Calculated properties

1. BiSbTe3 (P2/m): GGA-PBE (remark: doubtful: it includes the strain energy of another functional's geometry) formation energy -0.2 eV/atom
2. BaCl2, (110) slab, about 10 Å thick, with Ca for the outermost Ba: GGA-PBE E_vac − E_VBM 6.6 eV
3. WMo3Se8 (#25): rev-vdW-DF2 computed widest band gap in the vicinity of the Fermi level 0.827 eV, computed occupied-unoccupied gap 0.827 eV
4. ZrTiSe4 (P2/m), sheet, 1 layer: DFT-LDA (remark: doubtful) electron work function 5.5 eV
5. B2 ScCu: GGA-PBE mean atomic volume 17 Å^3/atom; vs experiment: volume 17.26 Å³/atom (diffraction)
6. SiO2 (P21), Sb substituting for Si (site 2 of 2), 1 in 12: HSE06@PBE computed widest band gap in the vicinity of the Fermi level 3.244 eV, computed occupied-unoccupied gap 1.927 eV, net spin magnetization integrated over the cell 1 μ_B, max. atomic spin moment m_s 0.195 μ_B; vs experiment: undoped SiO2 (amorphous, fused silica): band gap 9.0 eV (298 K)
7. TaCu(10-10) surface (#166), 6.5 Å film: PET-OMAD-S (machine-learned potential) surface energy 2.0 J/m^2
8. rock-salt HfN(001) surface (#225), 9.0 Å film: DFT-LDA density of electronic states g(E) within roughly 0.2 eV on either side of the Fermi level 0.454 states/eV per atom
9. MnP-type PdSi(100) surface, 5.5 Å film: GGA-PBEsol surface energy 1.8 J/m^2
10. Nb4W8TaMo (#38): PET-OMat-S (machine-learned potential) polycrystalline transverse sound velocity 2.433 km/s, θ_D from the mean sound velocity 317.5 K
11. NbSi3C4 (#156): DFT-LDA density of electronic states g(E) within roughly 0.4 eV on either side of the Fermi level 0.310 states/eV per atom
12. Bi5Sb3 (#160): RPBE formation energy 0.0 eV/atom
13. ZnTe (F-43m), (110) surface, 8.7 Å film: GLLB-SC computed direct gap E_g,dir 2.971 eV; vs experiment: bulk ZnTe (F-43m): band gap 2.3 eV (300 K)
14. Ba2TiMoO6 (#123), neutral O vacancy (next to 1 Mo and 1 Ti), 30-atom cell: DFT-LDA density of electronic states g(E) within roughly 0.4 eV on either side of the Fermi level 0.288 states/eV per atom
15. TaWO4 (#65): GGA-PBE density of electronic states g(E) within roughly 0.2 eV on either side of the Fermi level 0.510 states/eV per atom
16. Fe3Ni2(100) surface (#12), 11.3 Å film: MACE-MPA-0 (machine-learned potential) (remark: doubtful: the cells may differ in a second way, such as a distortion that only some of them made, so their differences needn't come from the stated change) surface energy 2.4 J/m^2